formula  symmetry  system  functional  remark  result  measured
Ga₂PAs  Pmc2₁, no. 26  aluminum-for-gallium substitution (Al_Ga) (site 4 of 4), 6.25% Al  evGW@r²SCAN  doubtful: differences from other cells or methods may come from unequal k-meshes, smearings or other settings  calculated width of the largest electronic gap close to E_F 1.676 eV; calculated energy gap between occupied and unoccupied states 1.676 eV  undoped Ga2PAs (alloy, F-43m): band gap 2.0 eV (300 K)
Li₆CuB₄O₁₀  P1, no. 1  -  PBEsol+U  doubtful  calculated width of the largest electronic gap close to E_F 2.176 eV  -
W₃MoS₇Se  Pm, no. 6  neutral selenium self-interstitial (Seᵢ), 24-atom cell  MN12-SX  doubtful: the cells may differ in a second way, such as a distortion that only some of them made, so their differences needn't come from the stated change  calculated width of the largest electronic gap close to E_F 0.852 eV; calculated energy gap between occupied and unoccupied states 0.852 eV  -
Ba2ZnO3  C2/c  H substituting for O (site 1 of 4), 1 in 12  r2SCAN  -  calculated width of the largest electronic gap close to E_F 3.119 eV; calculated energy gap between occupied and unoccupied states 0.000 eV  -
Cs₂AcLaS₄  P2/m, no. 10  neutral lanthanum-on-actinium antisite (La_Ac), 32-atom cell  PBEsol  -  calculated width of the largest electronic gap close to E_F 2.411 eV; calculated energy gap between occupied and unoccupied states 2.411 eV  -
Na₂BiInSe₄  P2/m, no. 10  -  HSE06  -  calculated width of the largest electronic gap close to E_F 1.283 eV; calculated energy gap between occupied and unoccupied states 1.283 eV  -
rhombohedral BiFeO3  R3c  Be substituting for Fe, 1 in 8  r2SCAN  -  calculated width of the largest electronic gap close to E_F 1.412 eV; calculated energy gap between occupied and unoccupied states 0.000 eV  -
LiH₂SeI  Pmma, no. 51  antimony-for-selenium substitution (Sb_Se), 1 in 8  PBEsol  -  calculated width of the largest electronic gap close to E_F 1.501 eV; calculated energy gap between occupied and unoccupied states 0.733 eV  -